CsCl-type FeAl: theory against experiment

### Band gap
| source | value | notes |
|---|---|---|
| MS-B86bl | 0.00 eV | calculated |
| DFT (PBEsol) | 0.00 eV | calculated |
| BEEF-vdW | 0.00 eV | calculated |
| LDA (VWN) | 0.00 eV | calculated |
| GW (G0W0 from PBEsol) | 0.00 eV | calculated |
| r2SCAN meta-GGA | 0.00 eV | calculated |
| DFT-LDA | 0.00 eV | calculated |
| MS2 | 0.00 eV | calculated |
| revPBE | 0.00 eV | calculated |
| MN15-L | 0.00 eV | calculated |
| HSE06 hybrid DFT | 0.00 eV | calculated |
| DFT (PBE) | 0.00 eV | calculated |
| r²SCAN+SOC | 0.00 eV | calculated |
| PBEsol+DMFT | 0.00 eV | calculated |
| experiment | 0 eV | metallic, no gap |

### Lattice constant a
| source | value | notes |
|---|---|---|
| DFT-LDA | 2.816 Å | calculated |
| optB86b-vdW | 2.858 Å | calculated |
| rVV10 | 2.881 Å | calculated |
| PBE+D3 | 2.844 Å | calculated |
| optB88-vdW | 2.866 Å | calculated |
| r2SCAN meta-GGA | 2.851 Å | calculated |
| vdW-DF-cx | 2.852 Å | calculated |
| vdW-DF3-opt2 | 2.856 Å | calculated |
| DFT (PBEsol) | 2.846 Å | calculated |
| revPBE+D3 | 2.832 Å | calculated |
| AM05 | 2.845 Å | calculated |
| vdW-DF2 | 2.912 Å | calculated |
| BLYP | 2.899 Å | calculated |
| DFT (PBE) | 2.881 Å | calculated |
| experiment | 2.917 Å | B2, powder, before milling, long-range order parameter 0.885, XRD full-pattern fitting |
| experiment | 2.903 Å | CsCl type |
| experiment | 2.909 Å | CsCl type |
| experiment | 2.9 Å | B2, κ2 phase in aluminium bronze |

### Formation energy
| source | value | notes |
|---|---|---|
| RPA, on the r²SCAN structure | -0.26 eV/atom | calculated |
| r²SCANh | -0.179 eV/atom | calculated |
| vdW-DF2 | -0.333 eV/atom | calculated |
| HSE06 hybrid DFT | -0.174 eV/atom | calculated |
| r²SCAN-L | -0.325 eV/atom | calculated |
| SevenNet-l3i5 (machine-learned potential) | -0.374 eV/atom | calculated |
| LAK | -0.098 eV/atom | calculated |
| r2SCAN meta-GGA | -0.198 eV/atom | calculated |
| PBE0 | -0.19 eV/atom | calculated |
| revPBE+D3 | -0.393 eV/atom | calculated |
| DFT-LDA | -0.427 eV/atom | calculated |
| optB88-vdW | -0.338 eV/atom | calculated |
| r²SCAN+rVV10 | -0.193 eV/atom | calculated |
| DFT (PBEsol) | -0.364 eV/atom | calculated |
| experiment | -12.2 kcal/mol, or -0.265 eV/atom | formation enthalpy, B2 |
| experiment | -50 kJ/mol, or -0.26 eV/atom | formation enthalpy, thermochemical measurement |
| experiment | -51.04 kJ/mol, or -0.26452 eV/atom | formation enthalpy, 298 K |

### Bulk modulus
| source | value | notes |
|---|---|---|
| optB86b-vdW | 184 GPa | calculated |
| PW91 | 177.8 GPa | calculated |
| DFT (PBE) | 176.6 GPa | calculated |
| r²SCAN+D3 | 108 GPa | calculated |
| DFT (PBEsol) | 190.9 GPa | calculated |
| SevenNet-0 (machine-learned potential) | 190.2 GPa | calculated |
| r²SCAN+D4 | 110 GPa | calculated |
| r2SCAN meta-GGA | 109 GPa | calculated |
| r²SCAN+D3, Reuss's bound, as under hydrostatic pressure | 102 GPa | calculated |
| PET-OMat, Reuss's bound at 300 K, on a structure that the potential relaxed and DFT didn't | 160 GPa | calculated |
| DFT-LDA | 203.4 GPa | calculated |
| r²SCAN+rVV10, Reuss's bound, as under hydrostatic pressure | 105 GPa | calculated |
| EAM (force field) | 79.66 GPa | calculated |
| r²SCAN+D4, Reuss's bound, as under hydrostatic pressure | 104 GPa | calculated |
| experiment | 152 GPa | B2 |
| experiment | 150 GPa | B2 |
| experiment | 138 GPa | 298 K, isothermal |

### Young's modulus
| source | value | notes |
|---|---|---|
| PW91 | 252.8 GPa | calculated |
| revPBE+D3 | 288 GPa | calculated |
| rev-vdW-DF2 | 260 GPa | calculated |
| DFT (PBE) | 246 GPa | calculated |
| PET-OMat-S (machine-learned potential) | 202.4 GPa | calculated |
| optB88-vdW | 247 GPa | calculated |
| vdW-DF-cx | 270 GPa | calculated |
| DFT (PBEsol) | 275 GPa | calculated |
| BLYP | 213 GPa | calculated |
| vdW-DF2 | 213 GPa | calculated |
| r2SCAN meta-GGA | 144 GPa | calculated |
| r²SCAN+rVV10 | 159 GPa | calculated |
| MACE-MPA-0 (machine-learned potential) | 223 GPa | calculated |
| r²SCAN+D4 | 163 GPa | calculated |
| experiment | 261 GPa | B2 |
| experiment | 250 GPa | B2, polycrystal, typical value for 40-49 at.% Al |
| experiment | 259 GPa | B2 |

### Density
| source | value | notes |
|---|---|---|
| r2SCAN meta-GGA | 5.936 g/cm³ | calculated |
| DFT (PBE) | 5.79 g/cm³ | calculated |
| DFT (PBEsol) | 5.968 g/cm³ | calculated |
| experiment | 5.6 g/cm³ | - |
| experiment | 5.56 g/cm³ | - |
| experiment | 5.5 g/cm³ | B2 |

### Volume
| source | value | notes |
|---|---|---|
| DFT (PBE) | 11.89 Å³/atom | calculated |
| HSE06 hybrid DFT | 11.44 Å³/atom | calculated |
| rev-vdW-DF2 | 11.68 Å³/atom | calculated |
| DFT-LDA | 11.1 Å³/atom | calculated |
| B3LYP | 13.58 Å³/atom | calculated |
| PW91 | 11.86 Å³/atom | calculated |
| revPBE+D3 | 11.36 Å³/atom | calculated |
| r2SCAN meta-GGA | 11.58 Å³/atom | calculated |
| optB86b-vdW | 11.67 Å³/atom | calculated |
| vdW-DF-cx | 11.6 Å³/atom | calculated |
| PBE0 | 13.45 Å³/atom | calculated |
| MACE-MPA-0 (a learned potential that was trained on PBE), at its own relaxed structure and not DFT's | 11.67 Å³/atom | calculated |
| WC | 11.55 Å³/atom | calculated |
| DFT (PBEsol) | 11.52 Å³/atom | calculated |
| experiment | 12.32 Å³/atom | diffraction |